Calculated properties

## Ba<sub>2</sub>SrTi<sub>3</sub>O<sub>9</sub> in Pmm2
r²SCAN results
remark: doubtful: it includes the strain energy of another functional's geometry
formation energy per atom: -3.4 eV/atom

## Ga2AlAs3 in Imm2, -2% biaxial strain in the (001) plane
PBEsol+D3(BJ) results
volume: 22 Å³ per atom

## Re<sub>4</sub>S<sub>5</sub>Se<sub>3</sub> in Pm, biaxially strained by -4.5% in the (001) plane
PBE+D3(BJ) results
volume: 17 Å³ per atom

## Mg<sub>2</sub>HfSnO<sub>6</sub> in I4/m
GGA-PBEsol results
volume: 12 Å³ per atom

## KLiTa<sub>2</sub>O<sub>6</sub> in R3
GGA-PBE results
volume: 13 Å³ per atom

## Cd<sub>4</sub>AlVO<sub>8</sub> in P2/m
SevenNet-l3i5 (machine-learned potential) results
G<sub>Hill</sub>: 41.06 GPa
polycrystalline Young's modulus (Hill): 111.6 GPa

## Co3PdGeSi3 in Pm
GGA-PBEsol results
average of the 10 shortest interatomic distances from the Pd site: 2.581 Å

## InScSTe<sub>2</sub>, 2D slab
GGA-PBE results
remark: doubtful
E<sub>vac</sub> − E<sub>VBM</sub>: 4.9 eV

## C<sub>5</sub>Si<sub>7</sub> in Cm
GFN1-xTB (tight binding) results
volume: 14 Å³ per atom

## HfO<sub>2</sub> (hafnium oxide) in P4<sub>2</sub>/nmc, biaxially strained by -1% in the (110) plane
GW (G0W0@PBE) results
calculated lowest direct band-gap energy E<sub>dir</sub>: 6.386 eV
measured: unstrained HfO2 (phase not stated): smallest direct gap = 5.9 eV

## AgCuSn<sub>2</sub> in Pmma
LAK results
remark: doubtful: it includes the strain energy of another functional's geometry
formation energy per atom: 0.3 eV/atom

## In<sub>4</sub>YSc<sub>3</sub>N<sub>8</sub> in P3m1
r²SCAN results
formation energy per atom: -1.0 eV/atom

## Y<sub>2</sub>ScGaN<sub>4</sub> in P4mm
PET-OMAD-S (machine-learned potential) results
volume: 13 Å³ per atom

## In<sub>3</sub>Ga<sub>2</sub>Sb<sub>5</sub> in R3m
r²SCAN results
remark: doubtful: it includes the strain energy of another functional's geometry
formation energy per atom: -0.2 eV/atom

## HfTiO<sub>4</sub> (hafnium titanate) in C2, biaxially strained by -2% in the (001) plane
B3LYP results
calculated lowest direct band-gap energy E<sub>dir</sub>: 4.473 eV

## MgZn<sub>2</sub>O<sub>3</sub> in P6<sub>3</sub>mc
GGA-PBEsol results
calculated lowest direct band-gap energy E<sub>dir</sub>: 1.309 eV
measured: MgZn2O3 (alloy, P63mc): band gap = 3.99 eV (film, optical transmission)

## HfTi3O8 in C2/m, +1.2% shear strain between [001] and [010]
GLLB-SC results
remark: doubtful
electron effective mass: 1.24 mₑ

## ThGa in Pnma, +0.75% strain applied along the [001] axis
r²SCAN results
unit-cell parameter a: 16.38 Å
lattice parameter b: 4.120 Å
c-axis lattice parameter: 6.117 Å
theoretical density: 9.712 g/cm³
mean nearest-neighbour (NN) spacing: 2.876 Å
shortest Th–neighbor distance in the first coordination shell: 3.125 Å
measured: ThGa (Pnma): a = 16.346, b = 4.136, c = 6.053 Å (diffraction, on the paper's own axes)

## Sr<sub>4</sub>SiIBr<sub>3</sub> in P-43m
DFT-LDA results
formation energy per atom: -1.5 eV/atom

## wurtzite BAs in P63mc, -2.4% biaxial strain in the (0001) plane
GGA-PBEsol results
ε<sub>zz</sub> (z normal to the (0001) plane): 0.403 %

## Ta2MoCo9 in R3m, +1.6% biaxial strain in the (0001) plane
GGA-PBEsol results
volume: 12 Å³ per atom

## Cs<sub>5</sub>RbI<sub>6</sub> in P-3m1
GGA-PBEsol results
wavenumber of the lowest-lying optical phonon at the Brillouin zone centre (negative if imaginary): 17.98 1/cm
average high-frequency dielectric constant: 2.877

## NbMoSe<sub>2</sub>S<sub>2</sub> in P3m1, -1% strain applied along the [1-100] axis
GFN1-xTB (tight binding) results
volume: 18 Å³ per atom

## KBaI<sub>3</sub> in R-3
WC results
energy per atom referenced to the P4/mbm structure: -67.77 meV atom⁻¹